Computed values

In experiments on AgGaS2 (I-42d), the refractive index is 2.3486 (at 10500 nm, in the basal plane, prism) and the refractive index is 2.62 (single crystal, at 530 nm, along c, 293 K).
Task: estimate the r²SCAN result for chalcopyrite AgGaS2 (space group I-42d).
Answer: no 2.520 and n (E ∥ c) 2.460

Q: What does r2SCAN+rVV10 give for CdMoTeO6 (space group P-421m) (remark: without LO-TO splitting)?
A: The maximum zone-center phonon frequency (no LO-TO splitting) is 967 1/cm.

Task: estimate the r2SCAN+rVV10 and r2SCAN result for Ca2 Mg1 Sb2 (space group Cmc2_1).
Answer: highest electromechanical coupling k² in the thickness-shear mode 19.0 %, max. e31,f (clamped film) 1.21 C m⁻² and largest energy harvesting figure of merit e31,f²/ε 7.5 GPa

Task: estimate the r²SCAN result for O5 Sc2 Se1 (space group P2_1/c).
Answer: cV(298 K) 0.602 J/g·K